Computed values

Task: estimate the GGA-PBEsol result for orthorhombic C2Nb2S2SbTa (space group #31) (periodic 2/2 multilayer).
Answer: density 8.344 g/cc, mean NN distance 2.340 Å, lattice parameter along the a axis 3.094 Å, b lattice parameter 6.310 Å, unit cell dimension c 11.76 Å and average distance from Ta to its 6 nearest neighbors 2.458 Å

Q: What does GGA-PBE give for monoclinic BiNa2S3SbTe (space group #8) (periodic 2/2 multilayer)?
A: The density is 4.743 g/cc, the mean NN distance is 2.806 Å, the lattice parameter along the a axis is 14.26 Å, the b lattice parameter is 4.132 Å, the unit cell dimension c is 14.45 Å and the conventional unit cell angle β is 98.83 degrees.

Q: What does r²SCAN give for monoclinic CsKPtC2 (cesium potassium platinum carbide) (space group #13) (periodic 2/2 multilayer)?
A: The density is 4.899 g/cc, the mean NN distance is 2.146 Å, the lattice parameter along the a axis is 5.224 Å, the b lattice parameter is 10.85 Å, the unit cell dimension c is 9.354 Å and the conventional unit cell angle β is 90.14 degrees.

Task: estimate the r²SCAN result for tetragonal NaAgIn2Se4 (sodium silver indium selenide) (space group #82) (periodic 1/1 multilayer).
Answer: density 4.798 g/cc, mean NN distance 2.637 Å, lattice parameter along the a axis 6.359 Å, unit cell dimension c 11.58 Å, average distance from Ag to its 4 nearest neighbors 2.689 Å and average distance from Na to its 4 nearest neighbors 2.810 Å

Task: estimate the GGA-PBEsol result for TaVCo6 (space group Cmmm) (1 + 1 superlattice).
Answer: density 10.85 g/cc, mean NN distance 2.455 Å, lattice parameter along the a axis 5.008 Å, b lattice parameter 7.126 Å, unit cell dimension c 5.023 Å and average distance from V to its 12 nearest neighbors 2.495 Å

Task: estimate the GGA-PBE result for orthorhombic intermetallic HfCoNi (space group #74) (periodic 1/1 multilayer).
Answer: density 12.01 g/cc, mean NN distance 2.568 Å, lattice parameter along the a axis 4.837 Å, b lattice parameter 4.893 Å, unit cell dimension c 6.920 Å and average distance from Ni to its 6 nearest neighbors 2.432 Å

Q: What does r2SCAN+D3(BJ) give for monoclinic ordered TiS0.5SeTe0.5 (space group #6)?
A: The density is 4.976 g/cc, the mean NN distance is 2.543 Å, the lattice parameter along the a axis is 6.070 Å, the b lattice parameter is 3.498 Å, the unit cell dimension c is 12.99 Å and the conventional unit cell angle β is 90.02 degrees.

Task: estimate the r²SCAN result for trigonal ordered HgTe0.5Se0.5 (space group #156) (periodic 4/4 multilayer).
Answer: density 7.737 g/cc, mean NN distance 2.749 Å, lattice parameter along the a axis 4.515 Å, unit cell dimension c 29.55 Å, average distance from Se to its 4 nearest neighbors 2.718 Å and average distance from Te to its 4 nearest neighbors 2.820 Å

Q: What does GGA-PBEsol give for hexagonal C2MoSi (space group #186)?
A: The density is 5.347 g/cc, the mean NN distance is 1.925 Å, the lattice parameter along the a axis is 3.091 Å, the unit cell dimension c is 11.12 Å and the average distance from Mo to its 4 nearest neighbors is 2.039 Å.

Q: What does GGA-PBEsol give for monoclinic ordered SnPbSSe0.5Te0.5 (space group #6) (periodic 2/2 multilayer)?
A: The density is 6.897 g/cc, the mean NN distance is 2.829 Å, the lattice parameter along the a axis is 4.295 Å, the b lattice parameter is 4.232 Å, the unit cell dimension c is 12.22 Å and the conventional unit cell angle β is 90.78 degrees.

Task: estimate the rev-vdW-DF2 result for rock-salt lead sulphide.
Answer: density 7.492 g/cc, mean NN distance 2.982 Å, lattice parameter along the a axis 5.964 Å and average distance from Pb to its 3 nearest neighbors 2.982 Å
When it is measured, the density is 7.58 g/cm³ (galena) and a = 5.93 Å (powder X-ray diffraction).

Task: estimate the GGA-PBE result for Zn4SSeTe2 (space group P4mm).
Answer: density 5.795 g/cc, mean NN distance 2.583 Å, lattice parameter along the a axis 3.835 Å, unit cell dimension c 12.23 Å and ⟨d_NN⟩ for Zn 2.539 Å

Q: What does GGA-PBEsol give for rhombohedral Mo2OP2 (space group #166)?
A: The density is 5.062 g/cc, the mean NN distance is 2.075 Å, the lattice parameter along the a axis is 4.040 Å, the unit cell dimension c is 18.79 Å and the average distance from P to its 4 nearest neighbors is 2.376 Å.

Task: estimate the GGA-PBE result for tetragonal HfScN2 (hafnium scandium nitride) (space group #123) (periodic 1/1 multilayer).
Answer: density 9.034 g/cc, mean NN distance 2.259 Å, lattice parameter along the a axis 3.199 Å, unit cell dimension c 4.517 Å, average distance from Hf to its 6 nearest neighbors 2.261 Å and average distance from Sc to its 6 nearest neighbors 2.261 Å

Q: What does GGA-PBEsol give for monoclinic Ag2Cu2NiPdSn2 (space group #6) (periodic 3/3 multilayer)?
A: The density is 10.10 g/cc, the mean NN distance is 2.689 Å, the lattice parameter along the a axis is 5.516 Å, the b lattice parameter is 4.463 Å, the unit cell dimension c is 14.95 Å and the conventional unit cell angle β is 91.32 degrees.

Task: estimate the r²SCAN result for YScAlInN4 (space group Pm) (2 + 2 superlattice).
Answer: density 5.590 g/cc, mean NN distance 2.097 Å, lattice parameter along the a axis 5.647 Å, b lattice parameter 3.231 Å, unit cell dimension c 10.99 Å and conventional unit cell angle β 100.8 degrees